Calculated properties

When AgAu$_7$CuSn$_2$ in Cm, monoclinic is calculated with WC (remark: doubtful: it includes the strain energy of another functional's geometry), the ΔH$_f$ is -0.02 eV per atom.

When TiCoAl in Cmcm is calculated with optB86b-vdW (remark: doubtful: it includes the strain energy of another functional's geometry), the ΔH$_f$ is -0.50 eV per atom.

When Cs4HBr3 in Cmmm is calculated with MS2 (remark: doubtful: it includes the strain energy of another functional's geometry), the ΔH$_f$ is -1.51 eV per atom.

We ran PBEsol on Hf$_9$Ti$_3$Ga$_4$N$_2$ in I4mm, tetragonal and found that its ΔH$_f$ is -0.65 eV per atom.

When SrScAs in P4/nmm, tetragonal is calculated with LDA (remark: doubtful: it includes the strain energy of another functional's geometry), the ΔH$_f$ is -0.94 eV per atom.

When RbLaSe$_2$ in R$\bar{3}$m, rhombohedral is calculated with HSE06, the ΔH$_f$ is -2.02 eV per atom.

We ran optPBE-vdW on Zr$_6$In$_2$N in Fm$\bar{3}$m, cubic (remark: doubtful: it includes the strain energy of another functional's geometry) and found that its ΔH$_f$ is -0.57 eV per atom.

We ran r2SCAN on Cr$_2$Hf$_2$C$_3$ in R3m, rhombohedral (remark: doubtful) and found that its ΔH$_f$ is -0.46 eV per atom.

When Y$_8$C$_2$BiSb$_3$ in Amm2, orthorhombic is calculated with r2SCAN, the ΔH$_f$ is -0.97 eV per atom.

When HfTiBr$_6$ in P$\bar{3}$1m, trigonal is calculated with LDA (remark: doubtful: it includes the strain energy of another functional's geometry), the ΔH$_f$ is -1.63 eV per atom.

When Pt$_2$Pd$_{10}$AsP in I4/mmm, tetragonal is calculated with PET-MAD-S 1.6 (machine-learned potential), the ΔH$_f$ is -0.26 eV per atom.

When SrMg$_2$As$_2$ in P$\bar{3}$m1, trigonal is calculated with r²SCAN+SOC (remark: doubtful: it includes the strain energy of another functional's geometry), the ΔH$_f$ is -1.17 eV per atom.

When LaBiPbSnO$_6$ in R3, rhombohedral is calculated with vdW-DF, the ΔH$_f$ is -1.91 eV per atom.

When Ir$_2$Co$_2$NiAl$_5$ in P2/m, monoclinic is calculated with PBEsol, the ΔH$_f$ is -0.74 eV per atom.

When Zr3Co2PdAl3 in P-62m is calculated with r2SCAN, the ΔH$_f$ is -0.62 eV per atom.

When TaNbW6 in Imm2 is calculated with HSE06 (remark: doubtful: it includes the strain energy of another functional's geometry), the ΔH$_f$ is -0.08 eV per atom.

We ran r²SCAN+SOC on Ca$_3$Ag$_2$Zn in P4/mmm, tetragonal (remark: doubtful: it includes the strain energy of another functional's geometry) and found that its ΔH$_f$ is -0.26 eV per atom.

We ran PBEsol on Mg2InN in P63/mmc and found that its ΔH$_f$ is -0.50 eV per atom.

We ran r2SCAN on IrO$_2$ in P4$_2$/mnm, tetragonal and found that its ΔH$_f$ is -0.95 eV per atom. Measurements on it find a formation enthalpy of -243 kJ/mol (298 K, Barin thermochemical tables).

We ran r2SCAN on Ag$_3$SiTe$_4$ in Pmn2$_1$, orthorhombic and found that its ΔH$_f$ is -0.09 eV per atom.

We ran PET-OMat-S (machine-learned potential) on SrAuP in P$\bar{6}$m2, hexagonal and found that its ΔH$_f$ is -0.90 eV per atom.

We ran PET-OMat-S (machine-learned potential) on Sr$_2$Ni$_4$GaGe in P2$_1$/m, monoclinic and found that its ΔH$_f$ is -0.37 eV per atom.

When SrIrCuZn in R3m, rhombohedral is calculated with r2SCAN, the ΔH$_f$ is -0.25 eV per atom.

When BiAs3S6 in P21/m is calculated with LDA (remark: doubtful: it includes the strain energy of another functional's geometry), the ΔH$_f$ is -0.25 eV per atom.